{"formula": "CaBaHf2O6", "sg": "P4/mmm", "xc": "PBE", "elastic constant C33 [GPa]": 330.1, "elastic constant C44 [GPa]": 68.96, "Poisson's ratio (Hill average)": 0.262, "longitudinal speed of sound in a polycrystal [km/s]": 6.222, "transverse speed of sound in a polycrystal [km/s]": 3.532, "elastic Debye temperature [K]": 481.6}
{"formula": "B2AsSb", "sg": "P3m1", "case": "biaxially strained by -2.4% in the (0001) plane", "xc": "PW91", "volume [Å³ per atom]": 15.8}
{"formula": "InGaSe2", "sg": "P-3m1", "xc": "PBE+D3(BJ)", "remark": "without LO-TO splitting", "top optical phonon [cm⁻¹]": 264}
{"formula": "Sn2GeSiO8", "sg": "I-4", "case": "biaxially strained by +1.6% in the (110) plane", "xc": "MACE-MPA-0+D3(BJ) (machine-learned potential)", "volume [Å³ per atom]": 10.4}
{"formula": "α-quartz GeO2", "sg": "P3221", "xc": "PBEsol", "energy of formation [eV per atom]": -1.54, "experiment": "formation enthalpy = -550 kJ/mol, or -1.9 eV/atom (298 K, thermochemical tables)"}
{"formula": "SnGeO4", "sg": "Cmmm", "case": "+1.5% axial strain in the [010] direction", "xc": "rigid-ion Morse (force field)", "volume [Å³ per atom]": 10.8}
{"formula": "PbH2", "sg": "Fm-3m", "xc": "r²SCAN", "calculated band gap [eV]": 0.00}
{"formula": "MgCdZnO3", "sg": "P3m1", "case": "biaxially strained by -2% in the (11-20) plane", "xc": "PBE+D3(BJ)", "mean electron mass [electron masses]": 0.22}